Simulation summary

A15 Ti3Sb by DFT (PBE) => lattice constant a 5.221 Å [experiment: a = 5.222 Å (A15)]
tetragonal ordered Hf0.75Zr0.25N (P4/mmm, No. 123) by r2SCAN meta-GGA => lattice constant a 3.202 Å, lattice constant c 9.069 Å
orthorhombic TiPtSi2 (Pmn21, No. 31) by DFT (PBE) => lattice constant a 4.044 Å, lattice constant b 5.657 Å, lattice constant c 5.110 Å, density 8.497 g/cm³, mean distance to the nearest neighbour 2.563 Å, shortest distance between two atoms 2.540 Å
monoclinic Li4H3O3Br (P21/m, No. 11), cobalt on the lithium site (Co_Li) (site 1 of 3), dopant: Co, 12.5% by DFT (PBE) => lattice constant a 5.397 Å, lattice constant b 7.665 Å, lattice constant c 6.583 Å, mean distance from the doped site to its 3 nearest neighbours 2.148 Å, change in volume per atom -0.067 %
trigonal ZrPt2Se6 (P-3m1, No. 164) by r2SCAN+D3(BJ) => lattice constant a 3.738 Å, lattice constant c 16.72 Å
wurtzite GaN (P63mc, No. 186), zinc on the gallium site (Zn_Ga), dopant: Zn, 5.56% by DFT (PBE) => lattice constant a 3.219 Å, lattice constant c 5.260 Å, mean distance from the doped site to its 4 nearest neighbours 2.033 Å, change in volume per atom 0.275 %
Cu3Se2 (P-421m), Cl substituting for Se, 12.5% Cl by DFT (PBEsol) => lattice constant a 6.269 Å, lattice constant c 4.311 Å, mean distance from the doped site to its 6 nearest neighbours 2.561 Å, change in volume per atom 0.480 %
Cd4S3Se (P3m1), P substituting for Se, 25% P by r2SCAN meta-GGA => lattice constant a 4.178 Å, lattice constant c 13.77 Å, mean distance from the doped site to its 4 nearest neighbours 2.519 Å, change in volume per atom -0.787 %
CuAu-ordered Ga2PAs (P-4m2), Ge substituting for Ga, 6.25% Ge by DFT (PBEsol) => lattice constant a 3.933 Å, lattice constant c 5.565 Å, mean distance from the doped site to its 4 nearest neighbours 2.444 Å, change in volume per atom 0.883 %
Cd5SeTe4 (R3m), As substituting for Te (site 1 of 4), 1 in 16 by DFT (PBE) => lattice constant a 4.596 Å, lattice constant c 56.58 Å, mean distance from the doped site to its 4 nearest neighbours 2.631 Å, change in volume per atom -1.158 %
trigonal Mg2Pb3SnS6 (P3m1, No. 156), tellurium on the sulfur site (Te_S) (site 2 of 6), site fraction 1/18 by DFT (PBE) => lattice constant a 4.052 Å, lattice constant c 20.29 Å, mean distance from the doped site to its 6 nearest neighbours 3.125 Å, change in volume per atom 1.779 %
hexagonal ordered Ta0.4Nb0.6N (P-6m2, No. 187), titanium on the tantalum site (Ti_Ta), site fraction 1/8 by r2SCAN meta-GGA => lattice constant a 2.944 Å, lattice constant c 14.35 Å, mean distance from the doped site to its 6 nearest neighbours 2.214 Å, change in volume per atom -0.498 %
rhombohedral TiNbC2 (R-3m, No. 166), molybdenum on the titanium site (Mo_Ti), site fraction 1/7 by r2SCAN meta-GGA => lattice constant a 3.121 Å, lattice constant c 15.25 Å, mean distance from the doped site to its 6 nearest neighbours 2.202 Å, change in volume per atom 0.015 %
orthorhombic Pb2ZrSnO6 (Pmm2, No. 25) by DFT (PBE) => lattice constant a 4.159 Å, lattice constant b 8.269 Å, lattice constant c 4.250 Å, density 8.182 g/cm³, mean distance to the nearest neighbour 2.148 Å, mean distance from Zr to its 6 nearest neighbours 2.111 Å
InGaSTe, free-standing 2D crystal by DFT (PBEsol) => lattice constant a 3.917 Å, mean distance to the nearest neighbour 2.564 Å, height between the outermost atoms 5.120 Å, mean distance from S to its 3 nearest neighbours 2.442 Å
In3P2Sb (P3m1), As substituting for P (site 1 of 2), 1 in 8 by DFT-LDA => lattice constant a 4.279 Å, lattice constant c 10.53 Å, mean distance from the doped site to its 4 nearest neighbours 2.631 Å, change in volume per atom 0.821 %
rhombohedral ordered In0.8Ga0.2Te (R-3m, No. 166), bromine on the tellurium site (Br_Te) (site 2 of 3), dopant: Br, 6.67% by DFT (PBE) => lattice constant a 4.411 Å, lattice constant c 53.74 Å, mean distance from the doped site to its 6 nearest neighbours 3.242 Å, change in volume per atom 0.671 %
hexagonal ordered Ge1.5Si1.5N4 (P-6, No. 174), oxygen on the nitrogen site (O_N) (next to 3 Si), site fraction 1/16 by DFT (PBE) => lattice constant a 7.985 Å, lattice constant c 3.032 Å, mean distance from the doped site to its 3 nearest neighbours 1.834 Å, change in volume per atom 1.956 %
Hf2AuCuSi4 (P-4m2), Ag substituting for Cu, 1 in 4 by DFT (PBEsol) => lattice constant a 3.731 Å, lattice constant c 9.044 Å, mean distance from the doped site to its 8 nearest neighbours 2.659 Å, change in volume per atom 1.185 %
Cu4InGa3O8 (P2/m), Zn substituting for Cu (site 1 of 2), 1 in 8 by r2SCAN meta-GGA => lattice constant a 5.334 Å, lattice constant b 3.051 Å, lattice constant c 11.52 Å, mean distance from the doped site to its 2 nearest neighbours 1.917 Å, change in volume per atom 1.276 %
rock-salt LuSe (Fm-3m), Y substituting for Lu, 1 in 16 by DFT (PBE) => lattice constant a 5.641 Å, mean distance from the doped site to its 6 nearest neighbours 2.860 Å, change in volume per atom 0.491 %
monoclinic In2GaSb3 (Cm, No. 8), cadmium on the gallium site (Cd_Ga), site fraction 1/5 by r2SCAN meta-GGA => lattice constant a 7.853 Å, lattice constant b 13.67 Å, lattice constant c 4.547 Å, mean distance from the doped site to its 4 nearest neighbours 2.795 Å, change in volume per atom 0.787 %
trigonal In3AlP3As (P3m1, No. 156), silicon on the phosphorus site (Si_P) (next to 1 Al and 3 In), dopant: Si, 16.7% by r2SCAN meta-GGA => lattice constant a 4.109 Å, lattice constant c 13.80 Å, mean distance from the doped site to its 4 nearest neighbours 2.590 Å, change in volume per atom 0.929 %
tetragonal WReO6 (P4/mmm, No. 123) by DFT (PBE) => lattice constant a 5.395 Å, lattice constant c 3.813 Å, density 6.973 g/cm³, mean distance to the nearest neighbour 1.898 Å, mean distance from Re to its 6 nearest neighbours 1.897 Å
rhombohedral BAlSb2 (R3m, No. 160) by DFT (PBE) => lattice constant a 4.048 Å, lattice constant c 20.42 Å
tetragonal Sr2TiRuO6 (P4/mmm, No. 123) by DFT (PBEsol) => lattice constant a 5.542 Å, lattice constant c 3.844 Å
ordered Mg0.5Zn0.5F2, (100) surface slab, approximately 13 Å in thickness, {110}-oriented with respect to the parent tetragonal axes by DFT (PBE) => lattice constant a 3.134 Å, lattice constant b 6.725 Å, mean distance to the nearest neighbour 1.998 Å, height between the outermost atoms 12.74 Å
orthorhombic CsI3 (Pnma, No. 62) by DFT (PBE) => lattice constant a 11.27 Å, lattice constant b 7.241 Å, lattice constant c 10.49 Å, density 3.983 g/cm³, mean distance to the nearest neighbour 3.199 Å, shortest distance between two atoms 2.911 Å [experiment: a = 11.09, b = 6.86, c = 9.98 Å (diffraction, on the paper's own axes), density 4.47 g/cm³]
tetragonal TaSiAs (P4/nmm, No. 129) by r2SCAN meta-GGA => lattice constant a 3.501 Å, lattice constant c 7.876 Å [experiment: a = 3.499, c = 7.857 Å (diffraction)]
Ga2Al3 (C2/m), Zn substituting for Ga, 1 in 16 by DFT (PBE) => lattice constant a 9.668 Å, lattice constant b 2.892 Å, lattice constant c 7.060 Å, mean distance from the doped site to its 12 nearest neighbours 2.881 Å, change in volume per atom -0.428 %
orthorhombic CaZn3O4 (Amm2, No. 38) by r2SCAN meta-GGA => lattice constant a 3.382 Å, lattice constant b 7.854 Å, lattice constant c 8.256 Å
hexagonal Mn3Sn (P63/mmc, No. 194) by DFT (PBE) => lattice constant a 5.446 Å, lattice constant c 4.316 Å, density 8.494 g/cm³, mean distance to the nearest neighbour 2.533 Å, shortest distance between two atoms 2.469 Å [experiment: a = 5.665, c = 4.533 Å (Ni3Sn (D0_19) type, Mn-saturated at 490-640 C, X-ray diffraction)]